GeHfO3 (space group P2_1/m) by DFT-r2SCAN → lowest optical phonon at the zone centre (negative if imaginary) 66.62 cm⁻¹
HgAg2SiTe4 (space group I-42m) by DFT-PBEsol → lowest optical phonon at the zone centre (negative if imaginary) 22.78 cm⁻¹
Al2CdO4 (space group Pnma) by r²SCAN+D3(BJ) → lowest optical phonon at the zone centre (negative if imaginary) 80.58 cm⁻¹, mean electronic relative permittivity 3.702, long-wavelength refractive index (mean over directions) 1.924
Ga3CuP2Te2 (space group P-4m2), fixed CuIn3P2Te2 cell by DFT-PBEsol → lowest optical phonon at the zone centre (negative if imaginary) 54.61 cm⁻¹
α-PbO2-type GeO2, ε_biax = -1.5% in the (001) plane by DFT-PBEsol → lowest optical phonon at the zone centre (negative if imaginary) 195.0 cm⁻¹, mean electronic relative permittivity 4.502, long-wavelength refractive index (mean over directions) 2.122; vs expt.: unstrained GeO2 (P42/mnm): electronic permittivity = 4.1 (in the basal plane); unstrained GeO2 (quartz, P3121): refractive index = 1.735
PbSrBa2Te4 (space group P2/m) by PET-MAD-S 1.6 (machine-learned potential) → lowest optical phonon at the zone centre (negative if imaginary) 32.84 cm⁻¹
AlMgCu6 (space group Fm-3m), fixed Pt6MgAl cell by DFT-HSE06 → lowest optical phonon at the zone centre (negative if imaginary) 66.77 cm⁻¹
1T-PtSe2 (space group P-3m1), +1.5% uniaxial strain along [11-20] by HSE06+D3(BJ) (remark: doubtful: it relaxed to a cell whose proportions differ from the given one's by over 8%) → lowest optical phonon at the zone centre (negative if imaginary) 184.5 cm⁻¹